First-principles data

## SnSi4C5 [I-4], V_Si^{0} defect, simulation box of 30 atoms
HSE06+D3(BJ) results
remark: doubtful
computed widest gap near the Fermi level: 1.152 eV

## scandium indium nitride (Sc3In2N5) [C2/m]
DFT (PBE) results
computed widest gap near the Fermi level: 1.200 eV
computed gap between filled and empty levels: 1.200 eV

## SiGe [R-3m], Ga_Si defect, substitution level 1/14
PBE+D3(BJ) results
computed widest gap near the Fermi level: 0.282 eV
computed gap between filled and empty levels: 0.000 eV
measured: Si0.5Ge0.5 (alloy, amorphous): optical gap = 1.45 eV (film, hydrogenated a-Si,Ge:H, about 50 at.% Ge, glow discharge, Tauc plot)

## tungsten molybdenum sulfide (WMoS4) [P-3m1], W_Mo^{0} defect, simulation box of 48 atoms
PBE+D3(BJ) results
computed widest gap near the Fermi level: 0.769 eV
computed gap between filled and empty levels: 0.769 eV
measured: undoped WMoS4 (alloy, P63/mmc): band gap = 1.4 eV (photoluminescence at ambient conditions)

## HgMgSe2 [P63mc], Te substituting for Se (next to 1 Hg and 3 Mg), 1 in 16
DFT (r2SCAN) results
computed widest gap near the Fermi level: 0.607 eV
computed gap between filled and empty levels: 0.607 eV

## SnPtS2Se2 [P3m1]
hybrid DFT (HSE06) results
computed widest gap near the Fermi level: 0.950 eV
computed gap between filled and empty levels: 0.950 eV

## magnesium zinc oxide (Mg2ZnO3) [P-6m2], Cu_Mg defect (site 3 of 3), substitution level 1/16
DFT (r2SCAN) results
computed widest gap near the Fermi level: 1.145 eV
computed gap between filled and empty levels: 1.145 eV

## rubidium tantalum oxide (Rb3TaO8) [I-42m], N_O defect (site 1 of 2), substitution level 1/16
HSE06@PBE results
remark: doubtful
computed widest gap near the Fermi level: 3.224 eV

## cadmium gallium selenide (CdGa2Se4) [C2], Si_Ga defect (site 2 of 2), 10% Si doping, +1.5% biaxial strain in the (110) plane
DFT (PBE) results
computed widest gap near the Fermi level: 1.229 eV
computed gap between filled and empty levels: 0.000 eV
measured: undoped CdGa2Se4 (I-4): band gap = 2.43 eV (single crystal, photoelectric measurements)

## argutite (GeO2), H_i^{0} defect, simulation box of 24 atoms
DFT (LDA) results
computed widest gap near the Fermi level: 1.491 eV
computed gap between filled and empty levels: 0.000 eV
measured: undoped GeO2 (rutile, P42/mnm): band gap = 4.68 eV

## LaLiOS [P4/nmm], Hf substituting for La, 12.5% Hf
WC results
computed widest gap near the Fermi level: 2.393 eV
computed gap between filled and empty levels: 0.104 eV

## Zr3GeO8 [I-42m]
hybrid DFT (HSE06) results
computed widest gap near the Fermi level: 5.694 eV
computed gap between filled and empty levels: 5.694 eV